Simulation summary

crystal & space group & system & theory & remark & result & expt. \\
\hline
hexagonal Co6 Mo1 W1 & P-6m2, No. 187 & +2% [0001] uniaxial strain & PET-OMat-S (machine-learned potential) & - & energy relative to the unstrained cell 5.492 meV/atom; uniaxial stress, positive in tension 7.558 GPa & - \\
cubic Ag1 Au1 Li2 & Fm-3m, No. 225 & - & DFT (PBEsol) & - & formation energy -0.36 eV per atom & - \\
tetragonal Fe4 S1 Te3 & I4mm, No. 107 & 3 GPa & PBE+D3(BJ) & - & lattice constant a 4.983 Å; lattice constant c 11.82 Å; density 7.224 g/cm³; mean distance to the nearest neighbour 2.357 Å; shortest distance from Te to its first shell of neighbours 2.538 Å; longest distance from Te to its first shell of neighbours 2.547 Å & - \\
trigonal Cd1 Sc4 Te7 & P-3m1, No. 164 & - & r2SCAN meta-GGA & doubtful: it includes the strain energy of another functional's geometry & formation energy -1.22 eV per atom & - \\
orthorhombic Ge1 Si1 V1 & F222, No. 22 & ε_biax = +2.4% in the (010) plane, all other strains zero & PET-OMat-S (machine-learned potential) & - & energy relative to the unstrained cell 19.92 meV/atom; mean in-plane stress, positive in tension 9.057 GPa & - \\
BCT-ZnO & - & biaxially strained by +2% in the (001) plane & HSE06@PBE & - & calculated smallest direct gap 2.474 eV & unstrained ZnO (adamantine, P63mc): band gap = 3.3 eV (300 K) \\
monoclinic Cl4 Hf1 & P2/c, No. 13 & sheared by +6.75% between the [010] and [001] axes & PBE+D3(BJ) & - & mean distance to the nearest neighbour 2.384 Å; shortest distance from Cl to its first shell of neighbours 2.316 Å; longest distance from Cl to its first shell of neighbours 2.666 Å & - \\
hexagonal As1 Cu1 Ti1 & P63/mmc, No. 194 & - & vdW-DF & - & density of states within about 0.2 eV of the Fermi level 0.486 states/eV per atom & - \\
kesterite-type Cu2ZnGeSe4 & - & biaxially strained by -2.25% in the (001) plane & DFT (PBEsol) & - & strain normal to the (001) plane 2.781 % & - \\
tetragonal S1 Se2 Te1 Zn4 & I-4, No. 82 & - & Stillinger-Weber (force field) & - & bulk modulus 76 GPa & - \\
Ta2Nb3N5 & Cm & +1% biaxial strain in the (001) plane & DFT (PBE) & - & energy relative to the unstrained cell 4.558 meV/atom; mean in-plane stress, positive in tension 6.716 GPa & - \\
PbSiCSn & P3m1 & - & rev-vdW-DF2 & - & formation energy 0.32 eV per atom & - \\
Ag2Sb & P4/nmm & - & DFT-LDA & doubtful: it includes the strain energy of another functional's geometry & formation energy 0.05 eV per atom & - \\
monoclinic Cl1 H2 Na2 Sb1 & Pm, No. 6 & - & DFT (PBE) & - & volume 23.3 Å³ per atom & - \\
bcc Fe & Im-3m, No. 229 & - & DFT (PBE) & - & elastic constant C12 152.1 GPa; elastic constant C44 97.56 GPa; largest spin moment on one atom 2.162 μB; Poisson's ratio (Hill average) 0.313; longitudinal speed of sound in a polycrystal 6.139 km/s; transverse speed of sound in a polycrystal 3.201 km/s & C12 = 146 GPa (single crystal, derived from measured Young's and shear moduli), C44 = 116 GPa (bcc, 250 K), ordered moment = 2.22 μB (bcc, for Fe, polarised neutron diffraction), Poisson's ratio = 0.29 (Armco iron), longitudinal speed of sound = 5950 m/s, or 5.95 km/s (293 K), transverse speed of sound = 3.23 km/s (293 K, isotropic solid) \\
monoclinic Li1 S2 Sb1 & C2/c, No. 15 & +0.8% [010] uniaxial strain & DFT (PBEsol) & - & energy relative to the unstrained cell 0.170 meV/atom; uniaxial stress, positive in tension 0.473 GPa & - \\
Ga2Al3Sb5 & Imm2 & -0.75% biaxial strain in the (100) plane & DFT (PBEsol) & - & volume 28.7 Å³ per atom & - \\
trigonal Hf1 Se6 Sn1 W1 & P3m1, No. 156 & - & HSE06 hybrid DFT & - & calculated band gap 0.00 eV & - \\
tetragonal Al1 Cu1 & P4/mmm, No. 123 & - & SevenNet-l3i5 (machine-learned potential) & doubtful: it relaxed to a cell whose proportions differ from the given one's by over 8% & volume 13.4 Å³ per atom & Al1 Cu1 (C2/m): volume = 14.03 Å³/atom (diffraction) \\
orthorhombic Ge1 O8 Si2 Sn1 & Imm2, No. 44 & biaxially strained by +1% in the (010) plane & DFT-LDA & - & mean electron effective mass 0.30 electron masses & - \\
rutile TiO2 & - & - & DFT-LDA & - & density 4.396 g/cm³; mean distance to the nearest neighbour 1.928 Å; lattice constant a 4.548 Å; lattice constant c 2.917 Å; mean distance from the Ti site to its 6 nearest neighbours 1.937 Å & density = 4.24 g/cm³ (rutile, specific gravity), a = 4.58, c = 2.95 Å (rutile) \\
tetragonal Ca3 F8 Pb1 & P4/mmm, No. 123 & sheared by +3.6% between the [110] and [001] axes & DFT (PBE) & - & hole mass (harmonic mean over directions) 3.106 m_e; energy relative to the unstrained cell 1.506 meV/atom; shear stress 0.901 GPa & - \\
trigonal S1 Te1 Zn2 & P3m1, No. 156 & - & DFT (PBE) & - & density 4.878 g/cm³; mean distance to the nearest neighbour 2.442 Å; lattice constant a 4.111 Å; lattice constant c 6.755 Å; mean distance from the Zn site to its 4 nearest neighbours 2.528 Å & - \\
trigonal S6 Sn1 W2 & P3m1, No. 156 & sheared by +6.75% between the [1-100] and [11-20] axes & PW91 & - & density of states within about 0.2 eV of the Fermi level 0.087 states/eV per atom & - \\